Computed values

r²SCAN+rVV10 run on Ruddlesden-Popper rubidium tetrachlorocadmate, (101) surface plane, terminated by half a plane of Cl, with Rb beneath, from the bulk band edges finished: valence band maximum below the vacuum level = 6.58 eV
r²SCAN+U run on rhombohedral TiTa3O6 in R-3, (21-34) surface plane, terminated by TiO2 (out of TiTa3O6), with TaO2 (out of TiTa3O6), TiTa2O4 (out of TiTa3O6), Ta3O4 (out of TiTa3O6) and TiTa3O6 beneath, from the bulk band edges finished: valence band maximum below the vacuum level = 3.89 eV
r²SCAN+rVV10 run on monoclinic manganese bismuth selenide in C2/m, (101) surface plane, Se-terminated, with Se and Se beneath, from the bulk band edges finished: valence band maximum below the vacuum level = 5.26 eV
r²SCAN run on tetragonal silver thioarsenate in I-42m, (001) surface plane, terminated by half a plane of Ag, with 2 S beneath, from the bulk band edges finished: valence band maximum below the vacuum level = 5.43 eV
r²SCAN run on tetragonal Cd2SnGeP4 in I-4, (110) surface plane, CdGeP2-terminated, with P beneath, from the bulk band edges finished: valence band maximum below the vacuum level = 5.44 eV
r²SCAN+U run on calcium-ferrite-type CaCr2O4, (100) surface plane, Ca-terminated, with O beneath, from the bulk band edges finished: valence band maximum below the vacuum level = 3.83 eV
r²SCAN+rVV10 run on triclinic SrAg2SnSe3S in P1, (1-11) surface plane, terminated by 2 Se, with SrAg2Sn beneath, from the bulk band edges finished: valence band maximum below the vacuum level = 4.77 eV
HSE run on monoclinic Bi2MgO4 in C2/m, (31-2) surface plane, Bi-terminated, with O beneath, from the bulk band edges finished: valence band maximum below the vacuum level = 5.87 eV
r²SCAN run on VS in Cmcm, (010) surface, ending in S over 2 V, from the bulk band edges finished: valence band maximum below the vacuum level = 5.13 eV
HSE run on cubic Cs2PoI6 in Fm-3m, (111) surface plane, CsI3-terminated, with Po beneath, from the bulk band edges finished: valence band maximum below the vacuum level = 6.32 eV
HSE run on orthorhombic SrIn2Se4 in Fddd, (010) surface plane, terminated by half a plane of Sr, with Se, In2Se2, Se, Sr and Se beneath, from the bulk band edges finished: valence band maximum below the vacuum level = 5.02 eV
r²SCAN+U run on Y3WO7 in C2221, (001) surface, ending in 2 O over YW, from the bulk band edges finished: valence band maximum below the vacuum level = 4.56 eV
HSE run on triclinic TlBi2Cl7 in P-1, (100) surface plane, Cl-terminated, with Tl (out of TlCl) and Cl beneath, from the bulk band edges finished: valence band maximum below the vacuum level = 7.80 eV
r²SCAN+rVV10 run on monoclinic Ba3SnP3 in P21/c, (010) surface plane, Sn-terminated, with P beneath, from the bulk band edges finished: valence band maximum below the vacuum level = 3.63 eV
HSE run on orthorhombic cesium tetrabromoaluminate in Pnma, (100) surface plane, Br-terminated, with Cs beneath, from the bulk band edges finished: valence band maximum below the vacuum level = 7.19 eV
HSE run on rhombohedral Rb4CdBr6 in R-3c, (10-11) surface plane, Rb-terminated, with Br beneath, from the bulk band edges finished: valence band maximum below the vacuum level = 6.75 eV
HSE run on orthorhombic La3GaO6 in Cmc21, (010) surface plane, terminated by 2 O, with O beneath, from the bulk band edges finished: valence band maximum below the vacuum level = 6.35 eV
HSE run on tetragonal Sr2FeSbO6 in I4/m, (110) surface plane, Sr2O2-terminated, with O beneath, from the bulk band edges finished: valence band maximum below the vacuum level = 4.63 eV
HSE run on cubic cesium silver bismuth bromide in Fm-3m, (110) surface plane, terminated by half a plane of Br, with Cs2AgBiBr2 beneath, from the bulk band edges finished: valence band maximum below the vacuum level = 6.19 eV; vs expt.: Cs2AgBiBr6 (cubic double perovskite (elpasolite), Fm-3m): ionisation energy = 6.22 eV (film, ultraviolet photoelectron spectroscopy)
r²SCAN run on orthorhombic sodium hydrogen difluoride in Pnnm, (101) surface plane, F-terminated, with NaH beneath, from the bulk band edges finished: valence band maximum below the vacuum level = 8.89 eV
HSE run on Na2NiCrF7 in Imma, (110) surface, ending in half a plane of F over F and 2 F, from the bulk band edges finished: valence band maximum below the vacuum level = 8.24 eV
r²SCAN run on triclinic Gd5Y11O24 in P1, (01-1) surface plane, YO2-terminated, with O beneath, from the bulk band edges finished: valence band maximum below the vacuum level = 5.04 eV
r²SCAN+rVV10 run on Pb7SnTe8 in Fm-3m, (100) surface, ending in Pb4Te4 over Pb3SnTe4, from the bulk band edges finished: valence band maximum below the vacuum level = 4.17 eV
HSE run on monoclinic C10H8Br4CdN2 in P21/c, (010) surface plane, H-terminated, with Br, C (out of CN), half a plane of C, H, half a plane of C, half a plane of C, H, half a plane of C, N (out of CN), H and Br beneath, from the bulk band edges finished: valence band maximum below the vacuum level = 5.63 eV
HSE run on LaC6N9 in Cmcm, (010) surface, ending in N over 2 C, from the bulk band edges finished: valence band maximum below the vacuum level = 7.73 eV
HSE run on triclinic CuC2NH2Br in P-1, (01-1) surface plane, H-terminated, with Br beneath, from the bulk band edges finished: valence band maximum below the vacuum level = 5.45 eV
HSE run on triclinic BiCuW2O8 in P-1, (010) surface plane, terminated by half a plane of BiCu, with O beneath, from the bulk band edges finished: valence band maximum below the vacuum level = 4.46 eV
r²SCAN run on monoclinic Ga3BN4 in Cm, (010) surface plane, Ga3BN4-terminated, with Ga3BN4 beneath, from the bulk band edges finished: valence band maximum below the vacuum level = 5.49 eV
r²SCAN+rVV10 run on monoclinic Ba12FeSi3S20 in Pm, (012) surface plane, Ba-terminated, with Ba and S beneath, from the bulk band edges finished: valence band maximum below the vacuum level = 4.33 eV
r²SCAN run on TbBi2O4Br in P4/mmm, (102) surface, ending in O over O and Bi, from the bulk band edges (remark: 4f levels left out) finished: valence band maximum below the vacuum level = 5.96 eV
HSE run on hexagonal Sr2CuAgAs2 in P-6m2, (0001) surface plane, terminated by half a plane of Sr, with AgAs beneath, from the bulk band edges (remark: The ionisation energy lies outside the usual range, so it may be wrong) finished: valence band maximum below the vacuum level = 1.38 eV
HSE run on rhombohedral Sc3AlO6 in R-3, (10-11) surface plane, terminated by half a plane of Sc, with O and O beneath, from the bulk band edges finished: valence band maximum below the vacuum level = 6.71 eV